Simulation summary

At the r2SCAN level, monoclinic CsUNbO6 [P21/c] shows a volume of 19.0 Å^3/atom. Experimentally, it has a volume of 18.50 Å³/atom (diffraction).

At the a thermal average over PBEsol's bands (fitted to HSE06's, with spin-orbit coupling) level, trigonal Mg2Al2Se3S2 [P-3m1] shows a hole conductivity effective mass (HSE06 bands) of 0.719 m0.

At the r2SCAN+rVV10 level, rhombohedral LiMn3Br8 [R-3m] shows a mean free path above which phonons carry half of the heat at 300 K (Boltzmann transport, r²SCAN) of 7.4 nm and a 4-phonon to total scattering rate ratio for heat-carrying modes (phonon BTE, r2SCAN, 300 K) of 9.5 %.

According to r2SCAN+rVV10, orthorhombic CsBeF3 [Pnma] has a computed band gap of 7.71 eV.

According to r2SCAN+rVV10, BaIn [Cmcm] has a volume of 35.4 Å^3/atom.

According to r2SCAN+rVV10, CdSbSe2Cl [C2/m] has a magnetic moment per atom of 0.00 μ_B/atom.

According to r2SCAN, Mn2ScO6 [P-31m] has an elastic shear modulus of 80 GPa and a tensile modulus of 210 GPa.

At the HSE06 with spin-orbit coupling level, monoclinic KLiSi2O5 [P21] shows a minimum direct gap minus fundamental gap from HSE06 with spin-orbit coupling of 0.08 eV and a HSE06 band gap reduction due to spin-orbit coupling of 0.00 eV.

At the r2SCANh level, monoclinic Sc2SnTe4 [C2/m] shows a volume of 32.4 Å^3/atom.

At the r2SCAN level, triclinic Cu2ZnSiTeS3 [P1] shows a formation energy from the elements of -0.53 eV/atom.

At the HSE06, on the structure from r2SCAN+U, of the electrons alone, at long wavelengths level, monoclinic MgNiP2O7 [C2] shows a Δn of 0.022 and an index of refraction (n) of 1.688.

At the r2SCAN, harmonic level, langasite-type Sr3Ga3TaSi2O14 shows a lowest zone-center optical phonon frequency from r2SCAN (imaginary modes shown as negative) of 63 cm-1, a r2SCAN wavenumber of the highest optical mode at Γ excluding the non-analytical term of 1000 cm-1, a lowest cell-doubling phonon frequency (r2SCAN, negative if imaginary) of 55 cm-1, a frequency of the most unstable phonon mode from r2SCAN (negative, or 0 if all modes are stable) of 0 cm-1, a maximum phonon wavenumber at the r2SCAN level of 1037 cm-1 and a r²SCAN mean phonon frequency of 396 cm-1.

At the PBEsol level, FeB-type MnB [Pnma] shows an average phonon-limited current spin polarization of -53 %, a maximum current spin polarization in any direction (electron–phonon scattering only) of 58 %, a magnitude of the average transport spin polarization (electron–phonon scattering only) of 53 % and a ρ_ph(300 K) along the most conductive axis of 17.99 μΩ-cm.

At the r2SCAN, for the best-conducting or the mean polarisation level, tetragonal La5GaSn2 [I4/mcm] (remark: above a zero of ε1 at 0.71 eV that is too damped to count) shows a lowest plasmon energy for the most conductive or the average polarisation of 12.15 eV.

According to r2SCAN, rhombohedral La2N [R-3m] has a site magnetic moment (max.) of 0.09 Bohr magnetons, a saturation magnetisation μ_0M_s of 0.11 T and a magnitude of the spin polarization at the Fermi level of 28 %.

According to r2SCANh, tetragonal BeCdSi2P4 [I-4] (remark: without LO-TO splitting) has an ω_max(Γ) of 526 cm-1.